DFT results

[r2SCAN+SOC] Ta2AlC MAX phase, Sb_Ta defect, 1 of 16 replaced: density of states within about 0.4 eV of the Fermi energy = 0.341 states/eV per atom
[r2SCAN] MgTl2Cl4 [C2/m], (010) surface, 9.5 Å film: surface energy = 0.22 J m⁻²
[r2SCAN] palladium telluride Pd5Te [Cmmm], neutral O_i defect, supercell of 36 atoms: max. displacement of host atoms = 0.734 angstrom
[vdW-DF-C09] Sr2Pd6BSi [R-3m], Ba_Sr defect, 1 of 8 replaced: density of states within about 0.4 eV of the Fermi energy = 0.417 states/eV per atom
[r2SCAN] kesterite copper zinc germanium sulfide [I-4]: absorption edge at α = 10 μm⁻¹ = 1.887 eV, 589 nm reflectivity = 31.49 %, n(589 nm) = 3.223, absorption index k at 589 nm = 0.992, n(193 nm) = 2.789, absorption index k at 193 nm = 1.424; vs experiment: refractive index = 2.65 (at 886 nm, variable-angle spectroscopic ellipsometry)
[PBEsol] magnesium scandium nitride MgSc3N [Pm-3m]: density of states within about 0.4 eV of the Fermi energy = 0.930 states/eV per atom
[PET-OMat-S (machine-learned potential)] intermetallic Ti2TaNb3(100) slab [P-1], 10.4 Å thick film: surface energy = 2.08 J m⁻²
[MACE-MPA-0 (machine-learned potential)] CsKAcBiTe4 [P2/m]: transverse acoustic velocity vT in polycrystalline form = 1.527 km/s, Debye temperature from elastic constants = 144.7 K
[PBEsol] intermetallic Ca2LaAl9 [R-3m], Hf_Ca defect, 1 of 8 replaced: density of states within about 0.4 eV of the Fermi energy = 0.452 states/eV per atom
[LDA] Pt5PdSe12 [C2/m], As substituting for Se (site 4 of 4), 1 in 24: density of states within about 0.4 eV of the Fermi energy = 0.245 states/eV per atom
[PET-MAD-S 1.6 (machine-learned potential)] potassium hexafluoroarsenate(010) slab [C2/m], 3.8 Å thick film: surface energy = 0.10 J m⁻²
[HSE06] AlTiSiN [P6_3mc] (remark: doubtful: it includes the strain energy of another functional's geometry): formation enthalpy = -0.38 eV/atom
[EAM (force field)] intermetallic ZrPtNi3Pd [R3m]: Debye temperature from elastic constants = 309.9 K
[HSE06] Ca5SbP2 [Fmmm], S_P defect, 1 of 8 replaced: density of states within about 0.4 eV of the Fermi energy = 0.247 states/eV per atom
[r2SCAN+SOC] LaPtBN [P4/nmm], Zr_La defect, 1 of 8 replaced: density of states within about 0.4 eV of the Fermi energy = 0.283 states/eV per atom
[r2SCAN+D3(BJ)] Ga8TeSe5S2 [P1]: a-axis length = 3.758 angstrom, unit cell dimension b = 6.487 angstrom, c-axis lattice parameter = 16.64 angstrom
[PBEsol] intermetallic TaCo2 [Fd-3m], Hf_Ta defect, 1 of 8 replaced: a-axis length = 6.661 angstrom, mean dopant-site bond length (CN = 16) = 2.817 angstrom, relative change in volume per atom = 0.803 %
[r2SCAN] scandium zirconium oxide ScZr3O [R-3m], W_Zr defect, 1 of 21 replaced: density of states within about 0.4 eV of the Fermi energy = 0.924 states/eV per atom
[r2SCAN] zirconium titanium silicide ZrTiSi [P4/nmm], (100) slab, 5.6 Å thick film: WF = 3.78 eV
[r2SCAN+D3(BJ)-ATM] BSi2P [I-42d], Sn_P defect, 1 of 16 replaced: computed widest band gap in the vicinity of the Fermi level = 0.346 eV, computed HOMO-LUMO gap = 0.000 eV
[r2SCAN] intermetallic Ba3Sr3AgZn2 [P31m], Ga_Zn defect, 1 of 6 replaced: density of states within about 0.4 eV of the Fermi energy = 1.140 states/eV per atom
[AM05] MgIn2Po4 [I-4], Cd_Mg defect, 1 of 5 replaced (remark: doubtful: it includes the strain energy of another functional's geometry): substitution energy = 0.72 eV
[MACE-MPA-0 (machine-learned potential)] intermetallic ScZrRuFe [F-43m]: volume per atom = 16.5 Å^3/atom
[r2SCAN+rVV10] zirconium nickel antimonide Zr5NiSb3 [P6_3/mcm], Co_Ni defect, 1 of 4 replaced: density of states within about 0.4 eV of the Fermi energy = 0.630 states/eV per atom
[mBEEF] calcium disilicide [I4_1/amd], Hf_Ca defect, 1 of 10 replaced: density of states within about 0.4 eV of the Fermi energy = 0.256 states/eV per atom
[PBEsol] LaRuAsO(100) slab [P4/nmm], 4.1 Å thick film (remark: doubtful: the gap is so narrow that the bands may be crossed or inverted): computed direct gap Eg,dir = 0.176 eV
[PBEsol] TaNb2MoGe8 [Pm]: density of states within about 0.4 eV of the Fermi energy = 0.465 states/eV per atom
[PBEsol] HfTa2NbC4 [Pmm2]: density of states within about 0.4 eV of the Fermi energy = 0.315 states/eV per atom
[GW (G0W0@r2SCAN)] AgAlGeSe4 [I-4], neutral V_Ge defect, supercell of 35 atoms: computed widest band gap in the vicinity of the Fermi level = 2.409 eV, computed HOMO-LUMO gap = 2.409 eV; vs experiment: undoped AgAlGeSe4 (phase not stated): optical gap = 2.02 eV (298 K)
[r2SCAN] intermetallic Sr5Zn2(001) slab [C2/c], 8.1 Å thick film: surface energy = 0.47 J m⁻²
[HSE06] Ga2BN3(100) slab [Imm2], 7.4 Å thick film: electron affinity χ = 3.09 eV
[HSE06] Ga5PAs2Sb2(010) slab [Cm], 8.2 Å thick film: electron affinity χ = 3.75 eV